DFT results

formula	space group	case	method	remark	result	experimental value
Sr6LaMn(BO3)6	P-1	temperature: 300, mass of: La, mass: 88.9	Boltzmann equation in r²SCAN+U, with La's mass set to 88.9	without scattering by spins	average lattice thermal conductivity at 300 K (BTE, r2SCAN+U) with the atomic mass of one element changed 1.32 W m-1 K-1; κ_L along the highest-κ_L direction with one element's mass modified (BTE, r²SCAN+U, 300 K) 1.40 W m-1 K-1; lattice thermal conductivity along the least conductive direction at 300 K (BTE, r2SCAN+U, atomic mass of one element modified) 1.20 W m-1 K-1; max/min anisotropy of κ_lat at 300 K from the r2SCAN+U phonon BTE with mass substitution on one element 1.16; isotopically pure κ_lat at 300 K (orientational average, phonon BTE, r²SCAN+U, mass substitution on one element) 1.33 W m-1 K-1; lattice thermal conductivity along the a axis at 300 K from the Boltzmann transport equation using r²SCAN+U, with the mass of one element altered 1.35 W m-1 K-1	-
monoclinic erbium orthoborate	C2/c	(311̄) facet	r²SCAN+rVV10	-	specific surface energy 1.18 J m-2	-
orthorhombic barium zinc sulfide (Ba₂ZnS₃)	Pnma	-	r2SCAN	-	computed band gap E_g 2.36 eV	band gap = 3.18 eV (powder, optical absorption spectrum)
orthorhombic cesium cadmium telluride (Cs₂Cd₃Te₄)	Ibam	(123) facet	r²SCAN+rVV10	-	specific surface energy 0.31 J m-2	-
calcite-type indium borate	R3̄c	gap: HSE06, wavelength: 589, thickness: 500	r2SCAN	-	computed Kane parameter E_p for the transition across the lowest direct bandgap 2.41 eV	-
tetragonal platinum vanadium oxide (PtVO₄)	I4₁md	-	r2SCAN	-	average volume per atom 10.3 Å³/atom	-
monoclinic copper aluminum sulfide (Cu₂AlS₃)	Cc	-	r2SCAN	-	degree of cancellation of the positive thermal expansivity contribution by negative-γ phonon modes at T = 300 K (r2SCAN meta-GGA) 6 %; α_V/3 at 300 K (r2SCAN, full QHA) 8.2 ×10⁻⁶ K⁻¹	-
tetragonal Ti-Mo compound Ti₂Mo	I4/mmm	(001) facet	r2SCAN	-	specific surface energy 1.49 J m-2	-